DFT results

1. Pt4SiHf3 (Pm): PET-MAD-S 1.6 (machine-learned potential) softest optical mode frequency at q = 0 (negative if unstable) 45.16 cm⁻¹
2. orthorhombic YScO3 (Pnma, #62), +4.5% biaxial strain parallel to (001): MACE-MPA-0 (machine-learned potential) volume per atom 13.2 A^3/atom
3. vacancy-ordered double perovskite K2SnBr6 (Fm-3m, #225): PBE D_calc 3.518 g/cm3, mean nearest-neighbour distance 2.910 Å, lattice parameter a 10.85 Å, average Sn-site bond length (6 nearest neighbors) 2.645 Å [measured: a = 10.5 Å (J1_1 (K2PtCl6 type), diffraction); K2SnBr6 (phase not stated): density = 3.783 g/cm³]
4. rhombohedral LaSbFe2O6 (R32, #155): PET-OMat-S (machine-learned potential) (remark: without LO-TO splitting) highest phonon wavenumber at q = 0 (without LO–TO splitting) 647 cm⁻¹
5. SnSi4C5 (R3m): r²SCAN (remark: doubtful: it includes the strain energy of another functional's geometry) formation enthalpy -0.02 eV per atom
6. tetragonal Ta5As4 (I4/m, #87), with the lattice vectors of Mo5As4: SCAN computed energy gap 0.00 eV
7. rhombohedral ordered MgSe0.5Te0.5 (R3m, #160): HSE06@PBE computed energy gap 2.52 eV
8. tetragonal SnZr2NbO8 (P-4m2, #115): MACE-MPA-0 (machine-learned potential) (remark: without LO-TO splitting) highest phonon wavenumber at q = 0 (without LO–TO splitting) 625 cm⁻¹
9. orthorhombic W2TaSi6 (Fmmm, #69): PBE formation enthalpy -0.35 eV per atom
10. tetragonal GeWO5 (I4mm, #107): PBEsol (remark: doubtful: it includes the strain energy of another functional's geometry) formation enthalpy -1.75 eV per atom
11. bcc V: LDA volume per atom 12.6 A^3/atom [measured: volume = 13.83 Å³/atom (diffraction)]
12. rock salt KBr (Fm-3m, #225): GW (G0W0 from LDA) computed energy gap 6.94 eV [measured: band gap = 7.4 eV (rock salt, mostly low-temperature values)]